Calculated properties

r2SCAN+D3(BJ) gives ZrMo₂O₈ (space group P3̄m1) a calculated lowest direct bandgap of 3.658 eV.

vdW-DF predicts that W₃MoO₁₂ (space group Pmmm) (+0.8% (010) biaxial strain) has a volume per atom of 14.4 Å^3/atom.

r2SCAN+rVV10 predicts that Nb₅CN₄ (space group R3̄m) (remark: doubtful) has a D(E) averaged from about 0.2 eV below to about 0.2 eV above E_F of 0.444 states/eV per atom.

HSE06 hybrid DFT gives USn (space group I41/amd) (remark: doubtful: it relaxed to a cell whose proportions differ from the given one's by over 8%) a ΔE_f of -0.52 eV/atom.

HSEsol+SOC predicts that CaBr2 (space group Pnma) has a K_0 of 12 GPa.

HSE06 hybrid DFT gives Fe₅Ni₆Al (space group Immm) (+1.5% strain along the [001] axis, no transverse cell relaxation) a calculated band gap E_g of 0.00 eV.

DFT (PBEsol) gives MgGaAlSe₂TeS (space group P1) a calculated band gap E_g of 1.85 eV.

MS2 predicts that GeSi₈C₃ (space group P3m1) (remark: doubtful: it includes the strain energy of another functional's geometry) has a ΔE_f of 0.38 eV/atom.

DFT (PBEsol) gives VSi7C8 (space group P3m1) a D(E) averaged from about 0.4 eV below to about 0.4 eV above E_F of 0.131 states/eV per atom, a spin polarization ratio near the Fermi energy of 2.44 % and a largest on-site spin moment of 0.389 μ_B.

Experiment gives unstrained SrTiO3 (Pm-3m) a volume of 11.91 Å³/atom (diffraction). rigid-ion Morse (force field) gives cubic SrTiO₃ (+1.2% (111) biaxial strain) a volume per atom of 12.3 Å^3/atom.

DFT (PBEsol) gives Pt₂NiCu₉ (space group Cmmm) (+4.5% (001) biaxial strain) a volume per atom of 12.1 Å^3/atom.

GW (G0W0 from HSE06) gives Bi₆O₈S (space group R3̄) a calculated band gap E_g of 3.12 eV.